HSE06 run on monoclinic Bi3SbI2Br2 (Cm) finished: calculated band-gap energy = 1.00 eV
PBE run on tetragonal Gd2RbF7 (P-421m) finished: mean atomic volume = 17.4 Å³/atom
HSE06+D3 run on triclinic (C12H8Cl)Cl (P-1) finished: net magnetic moment μ = 0.00 μ_B/atom
r2SCAN run on orthorhombic Rh3EuB2H2 (Cmmm) finished: ρ = 9.22 g/cm³, energy relative to the most stable decomposition products = 184 meV atom⁻¹, atomisation energy per atom = 4.85 eV per atom, DOS at the Fermi level = 0.37 per eV per atom
PBE run on NaNiF3 (Pnma) finished: formation energy per atom = -2.15 eV per atom
r2SCAN run on BaPd(CN)4 (P4/mmm) finished: formation energy per atom = -0.17 eV per atom
r2SCAN run on NaMgH3 (Pnma) finished: formation energy per atom = -0.30 eV per atom; vs lab value: formation enthalpy = -145 kJ/mol (from hydrogen's equilibrium pressures)
r2SCAN run on HgSe (I4), no spin finished: ρ = 5.99 g/cm³, atomisation energy per atom = 1.68 eV per atom; vs lab value: HgSe (F-43m): cohesive energy = 80 kcal/mol; HgSe (cubic, F-43m): density = 8.21 g/cm³ (298 K)